DFT results

At the PBE level, an ultrathin sheet of NbWReS₆ shows a me* of 1.02 m_e. At the PBE level, Ba₂LaNbO₆ (space group #12) shows an arithmetic mean of the Voigt and Reuss shear moduli of 42.87 GPa, a Hill Young's modulus EH of 114.8 GPa, a Poisson's ratio (Voigt–Reuss–Hill average) of 0.339, a vL (polycrystal) of 5.402 km s⁻¹ and a speed of sound (shear waves, polycrystal) of 2.665 km s⁻¹. In experiments on unstrained InGaP2 (alloy, F-43m), the highest zone-centre phonon is 372 cm⁻¹ (infrared transmission). According to GFN1-xTB (tight binding), InGaP₂ (space group #156) (+2.4% biaxial strain in the (0001) plane, other dimensions held) (remark: without LO-TO splitting) has a highest phonon wavenumber at q = 0 (without LO–TO splitting) of 319 cm^-1. At the Stillinger-Weber (force field) level, Cd₃ZnSeTe₃ (space group #160) (remark: without LO-TO splitting) shows a highest phonon wavenumber at q = 0 (without LO–TO splitting) of 287 cm^-1.